Calculations on LiBiO2 (#99) ((100) plane strained biaxially by +4.5%, remaining dimensions unchanged) with r2SCAN+D4 yield a calculated electronic band gap of 1.7 eV.
With GW (G0W0@LDA), we obtain for ScInN2 (#123) (+0.75% axial strain in the [001] direction) a calculated electronic band gap of 1.3 eV.
With DFT (PBE), we obtain for Cs3Bi7Se12 (#8) (+2% axial strain along [100] at fixed cross-section) a calculated electronic band gap of 0.6 eV.
With WC, we obtain for Hf3ZrO8 (#25) (+2.25% biaxial strain parallel to (100)) a calculated electronic band gap of 4.2 eV.
With DFT-LDA, we obtain for Sc3InN4 (#221) (under an applied pressure of 5 GPa) a calculated electronic band gap of 0.2 eV.
As measured, unstrained Cu3Al2 (δ) has a band gap of 0 eV (metallic, no gap). Calculations on Cu3Al2 (#12) (+1% biaxial strain parallel to (001)) with DFT (PBEsol) yield a calculated electronic band gap of 0.0 eV.
With DFT-LDA, we obtain for NbMoN2 (P-3m1) (at 10 GPa) a calculated electronic band gap of 0.0 eV.
In the lab, Mo0.25W0.75S2 (alloy, P63/mmc) shows a band gap of 2.27 eV (1 layer, 300 K, scanning tunnelling spectroscopy). With GFN1-xTB (tight binding), we obtain for W3MoS8 (#44) ((010) plane strained biaxially by +2%, remaining dimensions unchanged) a calculated electronic band gap of 1.0 eV.
Calculations on RuRhAl2 (#225) with DFT (PBEsol) yield a calculated electronic band gap of 0.0 eV.
With MS2, we obtain for W2MoS5Se (Cm) a calculated electronic band gap of 1.0 eV.
Calculations on hexagonal yttrium orthoaluminate with GW (G0W0@PBE) yield a calculated electronic band gap of 5.6 eV.
Calculations on Ti2SiGeO8 (#44) (cell parameters taken from Sn2SiGeO8) with DFT (PBEsol) yield a calculated electronic band gap of 1.2 eV.
Calculations on Zn5S3SeTe (#160) (-3.6% biaxial strain parallel to (0001)) with r2SCAN0 yield a calculated electronic band gap of 1.8 eV.
Calculations on TaWTi (#156) with DFT (PBE) yield a calculated electronic band gap of 0.0 eV.
Calculations on YH2F (P4/mmm) (at 3 GPa) with HSE06@PBE yield a calculated electronic band gap of 3.6 eV.
With HSE06@PBE, we obtain for CsPbI3 (Pm-3m) (on the lattice of RbPbI3) a calculated electronic band gap of 1.5 eV.
Calculations on B20 CoSi (P213) (-3% uniaxial strain along [110]) with DFT (PBEsol) yield a calculated electronic band gap of 0.0 eV.
In experiments on AgI (F-43m), the band gap is 2.91 eV (γ (zincblende), liquid-helium temperature where available). With DFT (PBEsol), we obtain for AgI (F-43m) (started as zinc blende) a calculated electronic band gap of 1.2 eV.
With DFT (PBEsol), we obtain for ZrTi2N3 (Immm) a calculated electronic band gap of 0.0 eV.
Calculations on Ag5NiSn2 (Pmm2) (-1% uniaxial strain along [100]) with DFT-LDA yield a calculated electronic band gap of 0.0 eV.
With rev-vdW-DF2, we obtain for a two-dimensional crystal of HfTi2Se5Te (cell parameters taken from HfZr2Se5Te) a calculated electronic band gap of 0.0 eV.
Calculations on YSi2TaO8 (#119) (strained +1.5% in shear between [001] and [110]) with HSE06@PBE yield a calculated electronic band gap of 5.5 eV.
In experiments on CuBiS2 (Pnma), the band gap is 1.65 eV. With PBE+D3, we obtain for CuBiS2 (#38) a calculated electronic band gap of 0.0 eV.
Calculations on EuGeN2 (#156) with HSE06 hybrid DFT yield a calculated electronic band gap of 0.0 eV.